Computed values

compound & symmetry & case & theory & remark & result & expt. \\
\hline
Ca₃AlNbO₇ (calcium aluminum niobium oxide) & #107 & - & DFT (PBEsol) & - & formation energy from the elements -3.03 eV per atom & - \\
intermetallic LuRh₂InBi & #107 & - & PET-OMat-S (machine-learned potential) & - & formation energy from the elements -0.30 eV per atom & - \\
K₅AgS₃ (potassium silver sulfide) & #189 & - & PET-MAD-S 1.6 (machine-learned potential) & - & wavenumber of the lowest-lying optical phonon at the Brillouin zone centre (negative if imaginary) -44.92 cm⁻¹ & - \\
VSe₂ (vanadium selenide) & - & nanosheet, -0.5% uniaxial strain along the shortest lattice vector & DFT (PBEsol) & not the ground state & work function 5.03 eV & - \\
ordered Zr₀.₅Hf₀.₅O₂ & #119 & biaxially strained by -1.5% in the (001) plane & DFT (PBEsol) & doubtful & directionally averaged hole effective mass (harmonic mean) 1.281 m_0 & - \\
vacancy-ordered double perovskite Cs₂TiCl₆ & - & at p = 3 GPa & DFT (PBEsol) & - & cell volume per atom 25.2 Å³/atom & Cs2TiCl6 (Fm-3m) at ambient pressure: volume 29.64 Å³/atom (diffraction) \\
intermetallic Co₂AgAl & #187 & - & WC & - & magnetic moment per atom 0.51 μB/atom & - \\
ordered In₀.₂₅Al₀.₇₅P₀.₅As₀.₅ & #160 & - & DFT (PBE) & - & directionally averaged hole effective mass (harmonic mean) 0.273 m_0 & - \\
CdSnF₆ (cadmium tin fluoride) & #148 & biaxially strained by +1.5% in the (0001) plane & PET-MAD-S 1.6 (machine-learned potential) & doubtful: it relaxed to a cell whose proportions differ from the given one's by over 8% & E_strain 0.403 meV per atom; avg. in-plane stress (+ = tension) 0.266 GPa & - \\
ordered Hf₀.₅Ti₀.₅O₂ & #26 & biaxially strained by -0.75% in the (100) plane & r2SCAN meta-GGA & - & lattice constant a 3.870 Å; length of lattice vector b 9.261 Å; c lattice constant 6.088 Å; crystallographic density D_x 4.420 g/cm³; mean nearest-neighbour (NN) spacing 1.894 Å; shortest center-to-vertex distance in the Hf coordination polyhedron 1.919 Å & unstrained Hf0.5Ti0.5O2 (Pbcn): density 7.21 g/cm³ \\
Pt₈Ga₂Te (platinum gallium telluride) & #123 & - & DFT (PBEsol) & - & crystallographic density D_x 17.24 g/cm³; mean nearest-neighbour (NN) spacing 2.721 Å; lattice constant a 3.930 Å; c lattice constant 11.40 Å; mean distance between the gallium site and the 12 closest atoms 2.758 Å & - \\
B₄N₃As & #187 & - & MACE-MPA-0+D3(BJ) (machine-learned potential) & - & formation energy from the elements 0.13 eV per atom & - \\